GGA-PBEsol gives beryllium lead tin selenide (BePbSnSe3) [P3m1] (remark: without LO-TO splitting) a highest optical phonon frequency at Γ of 452 1/cm. LDA predicts that Ga4As3Sb [P3m1] (on the lattice of Al4As3Sb) has an average DOS within approximately ±0.2 eV of the Fermi level of 0.029 states/eV per atom. LDA gives Li2RhAl [F-43m] (on the lattice of Li2RhGa) an average DOS within approximately ±0.2 eV of the Fermi level of 0.319 states/eV per atom and a mean Fermi speed of 7.991 10⁵ m/s. GGA-PBEsol gives NaCl-type BaTe (biaxial ε∥ = +1%, (001) plane) a Voigt-Reuss-Hill Poisson ratio ν_VRH of 0.254, a longitudinal sound velocity vl (polycrystalline) of 3.210 km/s, a polycrystalline shear wave velocity of 1.843 km/s and a Debye characteristic temperature from elastic data of 174.4 K. Measurements on unstrained ZnS (P63mc) find a volume of 19.81 Å³/atom (diffraction). Stillinger-Weber (force field) predicts that wurtzite ZnS [P63mc] (+0.8% uniaxial strain along [0001]) has an atomic volume of 19.8 Å3/atom. GGA-PBEsol predicts that niobium aluminum carbide (Nb2AlC) [P63/mmc] (fixed V2AlC cell) has an average DOS within approximately ±0.2 eV of the Fermi level of 0.275 states/eV per atom. SevenNet-l3i5 (machine-learned potential) gives ordered Mg0.5Zn0.5Se [P3m1] (biaxial ε∥ = -1%, (0001) plane) an atomic volume of 25.1 Å3/atom. As measured, unstrained Cl3La (P63/m) has a band gap of 7.0 eV. HSE predicts that hexagonal Cl3La (biaxial ε∥ = -4.5%, (0001) plane) has a theoretical electronic band gap of 6.00 eV.